Calculations on PbZnTe2 (lead zinc telluride) (space group P-4m2, tetragonal) with PBEsol+U (remark: doubtful: the gap is so narrow that the bands may be inverted) yield a directional harmonic mean hole mass ⟨1/mh*⟩⁻¹ of 0.377 m_0.
Calculations on ordered Ga0.2Al0.8Sb (space group Imm2, orthorhombic) (under uniaxial strain of -1% in the [010] direction) with PBEsol yield a directional harmonic mean hole mass ⟨1/mh*⟩⁻¹ of 0.146 m_0, an energy relative to the unstrained structure of 0.734 meV per atom and a σ_uniaxial (tensile > 0) of -0.794 GPa.
With PBEsol, we obtain for MgZn2S2Se (space group P3m1) a ρ of 3.858 g/cm3, an average nearest-neighbor distance of 2.355 Å, a unit-cell edge length a of 3.920 Å, a unit-cell parameter c of 9.642 Å and a Zn-site bond length averaged over the 4 nearest neighbours of 2.379 Å.
Calculations on YCr2B6 (yttrium chromium boride) (space group Immm, orthorhombic) with MS2 (remark: doubtful: it includes the strain energy of another functional's geometry) yield a ΔHf of -0.48 eV per atom.
With PBE, we obtain for ordered Sn0.375Si0.125Ge0.5 (space group P3m1, trigonal) (under uniaxial strain of +2% in the [0001] direction) a near-Fermi-level density of states (DOS, window half-width ≈ 0.2 eV) of 0.197 states/eV per atom, an energy relative to the unstrained structure of 2.923 meV per atom and a σ_uniaxial (tensile > 0) of 1.829 GPa.
Calculations on ordered Ga0.5Al0.5N (space group P3m1, trigonal) (uniaxial [1-100] strain of +1.5%, laterally clamped) with PET-OMat-S+D3(BJ) (machine-learned potential) yield an energy relative to the unstrained structure of 2.798 meV per atom and a σ_uniaxial (tensile > 0) of 5.361 GPa.
Calculations on C1 Ge2 Si2 Sn1 (space group Imm2, orthorhombic) with MACE-MPA-0 (machine-learned potential) yield a volume of 19.5 Å³/atom.
With revPBE, we obtain for WMo (space group R-3m) (at 6 GPa) a near-Fermi-level density of states (DOS, window half-width ≈ 0.2 eV) of 0.747 states/eV per atom and a Fermi velocity averaged over the Fermi surface of 6.879 10⁵ m/s.
Calculations on Mg6 S2 Se3 Te1 (space group P3m1, trigonal) with LDA yield a Debye temperature derived from elastic moduli of 248.6 K.
Calculations on Y5InN6 (space group P2/m) with HSE06 yield a calculated minimum direct energy gap of 1.638 eV.
With rSCAN, we obtain for a two-dimensional crystal of S1 Se1 Sn1 (remark: doubtful) an electron affinity (EA) of 5.42 eV.
In the lab, S3 Sb1 Tl3 (R3m) shows a band gap of 1.78 eV (optical spectroscopy). Calculations on S3 Sb1 Tl3 (space group R3m, rhombohedral) with HSE06 yield a calculated VBM–CBM gap of 1.65 eV.
With MACE-MPA-0 (machine-learned potential), we obtain for I1 In4 O4 P1 (space group C2/m, monoclinic) a K0 of 66 GPa.
With LDA, we obtain for the Co-Ir compound CoIr (space group P6_3/mmc, hexagonal) (remark: not the ground state) a magnetic moment per atom of 0.72 μB per atom.
Calculations on Mg2CdO3 (magnesium cadmium oxide) (space group C2/m, monoclinic) ((100)-plane biaxial strain: +1.5%) with PET-OMAD-S (machine-learned potential) yield an energy relative to the unstrained structure of 3.691 meV per atom and a ⟨σ∥⟩ (tension positive) of 3.584 GPa.
Calculations on Al2 As2 Ga1 Sb1 (space group I-4m2, tetragonal) (at a pressure of 6 GPa) with r2SCAN+D3(BJ) yield a directional harmonic mean hole mass ⟨1/mh*⟩⁻¹ of 0.221 m_0.
Calculations on the Cd-Tl compound Cd3Tl (space group R-3m, rhombohedral) with MACE-MPA-0 (machine-learned potential) (remark: without LO-TO splitting) yield an ω_max(Γ) of 111 cm-1.
Calculations on InScN2 (space group P3m1) with HSE06 yield a calculated VBM–CBM gap of 2.51 eV.
With AM05, we obtain for HfPdSi (space group Pnma) a ΔHf of -1.05 eV per atom.
Calculations on ScPb2NbO6 (scandium lead niobium oxide) (space group Amm2, orthorhombic) ((001) plane strained biaxially by -1.5%, remaining dimensions unchanged) with PET-OMAD-S (machine-learned potential) yield an energy relative to the unstrained structure of 5.690 meV per atom and a ⟨σ∥⟩ (tension positive) of -4.627 GPa.
Calculations on Au1 Cu1 Si4 Sn4 (space group C2, monoclinic) with PBE yield a volume of 21.4 Å³/atom.
In the lab, AlN (P63mc) shows a band gap of 6.2 eV (2H, direct). With HSE06, we obtain for AlN (aluminum nitride) a calculated VBM–CBM gap of 5.60 eV.
With PBE, we obtain for C1 Cr1 N1 Ta1 (space group Pmm2, orthorhombic) a volume of 9.8 Å³/atom.
With PBEsol, we obtain for smithsonite (ZnCO3) (space group R-3c, rhombohedral) ((0001)-plane biaxial strain: +0.75%) an ε⊥ (normal to the (0001) plane) of -0.780 %.